Computed values

Formula, Space group, lab value, Functional, Mean atomic volume [Å^3/atom]
SrPb(BO3)2, "R-3, #148", -, r2SCAN+rVV10, 13
Sc7MoN8, Cmmm, -, DFT-PBEsol, 11
Ra6PdTe3, P-3m1, -, r2SCAN+rVV10, 51
TaWNi2B2 (tantalum tungsten nickel boride), "P21/m, #11", -, DFT-r2SCAN, 11
Mg3WN4 (magnesium tungsten nitride), "Pmn21, #31", -, DFT-r2SCAN, 13
NaIn5Te6 (sodium indium telluride), "P-3m1, #164", -, r2SCAN+rVV10, 30
Cs2CuNbTe4 (cesium copper niobium telluride), "Fddd, #70", -, DFT-r2SCAN, 41
ZnGaSnAs3 (zinc gallium tin arsenide), "C2221, #20", -, DFT-HSE06, 25
Sn18Ge5 (tin germanide), "I-43m, #217", -, DFT-r2SCAN, 35
intermetallic Na3BaCa3, "P-6m2, #187", -, DFT-r2SCAN, 44
NaBaBi, P-62m, volume = 36.16 Å³/atom (diffraction), r2SCAN+rVV10, 36
MoO3 (molybdenum oxide), "Ama2, #40", MoO3 (Pnma): volume = 12.69 Å³/atom (diffraction), r2SCAN+rVV10, 12
GdBiFe2O6, Pmn21, -, DFT-r2SCAN, 12
Mn6WO12 (manganese tungsten oxide), "R-3, #148", -, DFT-r2SCAN, 10
BaCO3, "R3m, #160", BaCO3 (Pnma): volume = 15.19 Å³/atom (diffraction), DFT-HSE06, 15
Cs2HgBr3Cl, Pnma, -, r2SCAN+rVV10, 38
Ba3V2S8 (barium vanadium sulfide), "I-43d, #220", -, DFT-r2SCAN, 29
TaVO4 (tantalum vanadium oxide), "I41md, #109", -, r2SCAN+U+rVV10, 11
Mn3Fe3GaSiB, "P-6, #174", -, DFT-r2SCAN, 12
Y2S3, Pnma, "Y2S3 (P21/m): volume = 23.57 Å³/atom (293 K, diffraction)", r2SCAN+rVV10, 21
NaPrSnSe3 (sodium praseodymium tin selenide), "Imm2, #44", -, r2SCAN+rVV10, 27
Ti3Sn2O10 (titanium tin oxide), "Cmm2, #35", -, DFT-HSE06, 11
brookite TiO2, -, volume = 10.72 Å³/atom (diffraction), HSE06+D3, 10
Bi4In8Ga4O21 (bismuth indium gallium oxide), "Cm, #8", -, DFT-r2SCAN, 14
SrF2 (strontium fluoride), "P63/mmc, #194", SrF2 (Fm-3m): volume = 15.54 Å³/atom (diffraction), HSE06+D3, 16
KBiTi2O6 (potassium bismuth titanium oxide), "Pmm2, #25", -, DFT-r2SCAN, 13
half-Heusler MgAuSn, -, volume = 21.95 Å³/atom (diffraction), DFT-PBEsol, 22
Li2Si (lithium silicide), "R-3m, #166", -, DFT-r2SCAN, 17
ZnGeN2, Pmc21, ZnGeN2 (Pna21): volume = 11.40 Å³/atom (diffraction), DFT-HSE06, 11
Sm4Si2O7Te3, "I41/amd, #141", -, r2SCANh, 17
NaLi3Be2F8 (sodium lithium beryllium fluoride), "Pmma, #51", -, DFT-r2SCAN, 10
Ca4Bi6O13, Amm2, -, DFT-r2SCAN, 16